Computed values

HSEsol predicts that GeSi9C2 (Pmm2) ([100] axis strained uniaxially by +2.4%) has a volume of 16.4 Å^3/atom.
optB88-vdW predicts that BaPdAs2 (Cmcm) has a density of states within about 0.2 eV of the Fermi energy of 0.370 states/eV per atom.
PET-MAD-S 1.6 (machine-learned potential) gives low-cristobalite AlPO4 a volume of 14.7 Å^3/atom. Experimentally, AlPO4 (P3221) has a volume of 12.88 Å³/atom (298 K, diffraction).
vdW-DF-cx predicts that ScInN2 (R3m) has a formation energy per atom of -1.10 eV/atom.
DFT (PBEsol) predicts that YbNi4Cd (F-43m) (-3% biaxial strain in the (111) plane) has a strain energy per atom of 23.40 meV per atom and an average in-plane stress (tensile positive) of -9.689 GPa.
HSE06+D3(BJ) predicts that Ga4Te3Se (Pm) (+3% [100]/[010] shear strain) has a theoretical direct band gap of 1.039 eV, a strain energy per atom of 2.599 meV per atom and a shear stress τ of 1.005 GPa.
WC gives HfZrO4 (Cmmm) (+1.5% (100) biaxial strain) a theoretical direct band gap of 3.537 eV.
MS-B86bl predicts that Zr2MgAl (Pmmm) has a density of states within about 0.2 eV of the Fermi energy of 0.805 states/eV per atom and an avg. Fermi velocity v_F of 3.071 10⁵ m/s.